Computed values

CsTi3Bi5 (P6/mmm) was studied in revPBE, where its a equals 5.861 Å and its lattice constant c equals 10.400 Å.

In experiments on Co3S4 (Fd-3m), the volume is 14.84 Å³/atom (diffraction). Within r2SCAN+D4, spinel cobalt(II,III) sulfide is found to have a mean atomic volume of 14.9 Å³ per atom.

L12 Pt$_3$Co was studied in r2SCAN+D3, where its formation energy equals -0.13 eV/atom.

In experiments on Ba2BiInS5 (Cmc21), the volume is 27.36 Å³/atom (293 K, diffraction). Within GGA-PBE, Ba2BiInS5 (Cmc21) is found to have a mean atomic volume of 28.1 Å³ per atom.

Within PBE0, gadolinium lithium fluoride (LiGdF$_4$) (I4$_1$/a) is found to have a formation energy of -3.89 eV/atom.

GaCd$_2$AgS$_4$ (Pmn2$_1$) was studied in r²SCAN, where its formation energy equals -0.72 eV/atom.

Experimentally, Mg3(PO4)2 (P21/c) has a = 5.077, b = 8.231, c = 8.833 Å (monoclinic alpha phase, powder XRD, on the paper's own axes). Within r²SCAN, farringtonite (tribasic magnesium phosphate) is found to have an a of 5.091 Å, a b-axis lattice constant of 8.224 Å, a lattice constant c of 8.860 Å and a β of 120.97 degrees.

When MnPt (P4/mmm) is measured, a = 2.726, c = 3.712 Å (diffraction). Within revTPSS, MnPt (P4/mmm) is found to have an a of 2.773 Å and a lattice constant c of 3.675 Å.

As measured, AuI (P42/ncm) has a formation enthalpy of 0 eV/atom (298 K). gold monoiodide (AuI) (P4$_2$/ncm) was studied in r2SCAN0, where its formation energy equals -0.18 eV/atom.

Experimentally, NiS (B8 (NiAs type), P63/mmc) has an ordered moment of 1.5 μB (for Ni, at 0 K). Within GGA-PBE, millerite (nickel monosulfide) (R3m) is found to have a local spin moment on Ni of 0.00 μB.

Measurements on Cs2CO3 (P21/c) find a volume of 21.21 Å³/atom (diffraction). caesium carbonate (Cs$_2$CO$_3$) (P2$_1$/c) was studied in r2SCAN+rVV10 (remark: it relaxed far from the starting structure), where its mean atomic volume equals 20.3 Å³ per atom.

In experiments on Pb4Ga4GeS12 (P-421c), the band gap is 2.28 eV (optical absorption edge). Within AM05, Pb4Ga4GeS12 (P-421c) is found to have a computed electronic band gap of 2.32 eV.